Computed values

Within HSE06 hybrid DFT, ZrNBr (zirconium nitride bromide) (space group Pmmn, #59) is found to have a calculated Eg^dir of 2.89 eV, a ρ of 4.28 g/cc and a formation energy ΔEcp relative to the most competing phases of 8 meV atom⁻¹.

Within r2SCAN+U, SrFe2O4 (space group R32, #155) is found to have a calculated Eg^dir of 3.58 eV.

Within r2SCANh, Mg4Nb2O9 (space group P-3c1) is found to have a calculated Eg^dir of 5.08 eV, a ρ of 4.43 g/cc and a formation energy ΔEcp relative to the most competing phases of -17 meV atom⁻¹.

LiScZrO4 (space group Pmc2_1, #26) was studied in r2SCAN meta-GGA, where its calculated Eg^dir equals 4.68 eV.

Cs3AlH4I2 (space group C2, #5) was studied in HSE06 hybrid DFT, where its calculated Eg^dir equals 5.21 eV.

Within HSE06 hybrid DFT, SrCa2Br6 (space group Pbcn, #60) is found to have a calculated Eg^dir of 5.66 eV.

BiTeCl (bismuth tellurochloride) (space group P6_3mc, #186) was studied in HSE06 hybrid DFT, where its calculated Eg^dir equals 1.84 eV. Experimentally, BiTeCl (P63mc) has a band gap of 0.7 eV (polar hexagonal layered, optical spectroscopy).

low-cristobalite aluminum phosphate was studied in HSE06 hybrid DFT, where its calculated Eg^dir equals 7.47 eV.

Sr2RhTaO6 (space group I4/m) was studied in HSE06 hybrid DFT, where its calculated Eg^dir equals 3.04 eV.

Within HSE06 hybrid DFT, OsTe2 (osmium ditelluride) (space group Pnnm, #58) is found to have a calculated Eg^dir of 1.61 eV.

Within HSE06 hybrid DFT, GeSi2As (space group P-3m1) is found to have a calculated Eg^dir of 1.34 eV.

Within r2SCAN meta-GGA, wurtz-kesterite copper zinc silicon selenide is found to have a calculated Eg^dir of 1.22 eV. Experimentally, Cu2ZnSiSe4 (Pc) has a band gap of 2.22 eV (wurtz-kesterite, direct).